wurtzite CdS, (10-10) biaxial strain, ε = -1% | PBEsol | atomic volume: 25 A^3/atom; vs observed: unstrained CdS (P63mc): volume = 25.12 Å³/atom (diffraction)
ZrHfMg2O6 (P4/mmm) | WC | atomic volume: 13 A^3/atom
BaSiN2 (Cmce), +1% [010] uniaxial strain | PBE | atomic volume: 16 A^3/atom; vs observed: unstrained BaSiN2 (Cmce): volume = 15.09 Å³/atom (150 K, diffraction)
rutile NiF2 (P4_2/mnm) | r2SCAN | atomic volume: 11 A^3/atom; vs observed: volume = 11.11 Å³/atom (diffraction)